DFT results

Sc$_2$MnPd (P4/mmm) was studied in r²SCAN, where its nearest neighbours (Sc–Pd) equals 2.87 Å and its nearest neighbours (Sc–Mn) equals 2.90 Å.
ErMnGe (Pnma) was studied in r²SCAN, where its resistivity times mean free path along worst axis equals 32.2 ×10⁻¹⁶ Ω m².
AtI (Cmcm) was studied in r²SCAN+rVV10 shifted to the HSE06 gap, where its calculated onset above band gap equals 0.53 eV, its onset of direct absorption at 10 per μm equals 2.46 eV, its direct absorption at 589 nm equals 0.031 per μm and its efficiency of an ideal solar cell 0.5 μm thick by direct absorption equals 12.8 %.
Ta$_3$Mn$_8$Al (P3m1) was studied in r²SCAN, where its plasma frequency equals 1.20 eV, its rms Fermi velocity equals 1.23 ×10⁵ m/s, its resistivity times mean free path equals 46.1 ×10⁻¹⁶ Ω m², its lowest plasma frequency equals 1.14 eV, its highest plasma frequency equals 1.32 eV and its resistivity times mean free path along best axis equals 39.3 ×10⁻¹⁶ Ω m².
Within r²SCAN+rVV10, C$_8$H$_5$BrCl$_3$N$_3$ (P2$_1$/m) is found to have a hole mass (along b) of 6.7 m_e and a hole mass (at 7° from [101]) of 35 m_e.
When Rb6Ta4S25 (C2/c) is measured, the band gap is 2.35 eV (powder, diffuse reflectance). Within HSE06, Rb6Ta4S25 (C2/c) is found to have a calculated least direct gap of 2.37 eV, a calculated band gap with spin-orbit coupling of 2.37 eV and a calculated least direct gap with spin-orbit coupling of 2.37 eV.
KBiP4O12 (P21) was studied in r²SCAN, where its mean Bader basin volume (K) equals 19.6 Å³, its mean Bader basin volume (Bi) equals 16.4 Å³, its mean Bader basin volume (P) equals 2.9 Å³ and its mean Bader basin volume (O) equals 16.3 Å³.
Within r²SCAN, Ti4Rh3 (R-3) is found to have a wavelength (dip in reflectance) of 440 nm and a reflectance (dip in reflectance) of 43 %.
Within r²SCAN+U, Na$_4$ZnFeO$_6$ (C2) is found to have a net moment of 0.00 μB per atom.
Within r²SCAN+U, CaCdUF$_8$ (I$\bar{4}$m2) is found to have a hole mass (in the ab plane) of 18 m_e.
Within r²SCAN, BaNi$_2$In (R$\bar{3}$m) is found to have a states at the Fermi level of 0.59 per eV per atom.
KZnMnCl5 (C2/c) was studied in r²SCAN+U+rVV10, where its calculated least direct gap equals 4.38 eV.
Within r²SCAN, Nb$_6$MnAl$_2$ (P$\bar{6}$2m) is found to have a quadrupole coupling size (Al) of 8.40 MHz and a highest NQR line (Al) of 2.52 MHz.
Rb3CaSn2Br9 (P-3m1) was studied in r²SCAN+rVV10, where its electron density of states mass equals 0.45 m_e, its effective density of conduction states at 300 K equals 7.6e+18 per cm³, its distance to the next conduction band equals 0.15 eV, its hole mass equals 0.51 m_e, its hole density of states mass equals 0.48 m_e and its effective density of valence states at 300 K equals 8.4e+18 per cm³.
C$_{12}$H$_{13}$Br$_2$N$_3$Pd (P$\bar{1}$) was studied in r²SCAN+rVV10, where its energy of formation equals -0.07 eV per atom.
Al$_2$WO$_6$ (P4$_2$/mnm) was studied in r²SCAN, where its shear modulus equals 144 GPa, its Young's modulus equals 361 GPa, its Poisson ratio equals 0.25, its density equals 6.40 g/cm³, its hydrostatic bulk modulus equals 239 GPa and its universal anisotropy index equals 0.94.
Within r²SCAN, Sc2Pd5Ag (Pbam) is found to have a volume of 15.9 Å³ per atom.
Within r²SCAN, CaCuN (C2/c) is found to have a mean Bader charge (Ca) of 1.46 e, a mean Bader charge (Cu) of 0.18 e and a mean Bader charge (N) of -1.63 e.
Within r²SCAN+rVV10, Rb$_5$TaTl$_2$As$_4$ (Pnma) is found to have an electron mass (along b) of 1.4 m_e, an electron mass (along c) of 4.6 m_e and an electron mass (along a) of 6.6 m_e.
Within r²SCAN, Zr$_2$CuP (P2$_1$/m) is found to have a nearest neighbours (Cu–P) of 2.34 Å and a nearest neighbours (Zr–P) of 2.70 Å.
AgCu$_2$CoF$_8$ (P1) was studied in r²SCAN+U+rVV10, where its energy of formation equals -1.77 eV per atom.
Within r²SCAN, Ti2RhIr (P4/mmm) is found to have a volume of 14.8 Å³ per atom.
Within r²SCAN, CdInCrS4 (Imma) is found to have a mean electron mass of 0.88 electron masses.
Ca$_2$La$_3$Pt$_2$ (C2/m) was studied in r²SCAN, where its electrons per atom (filled shells, La 5d) equals 2.3, its band centre from the Fermi level (filled shells, La 5d) equals -1.83 eV, its electrons per atom (filled shells, La 4f) equals 0.1, its band centre from the Fermi level (filled shells, La 4f) equals -2.35 eV, its electrons per atom (filled shells, Pt 5d) equals 9.0 and its band centre from the Fermi level (filled shells, Pt 5d) equals -3.56 eV.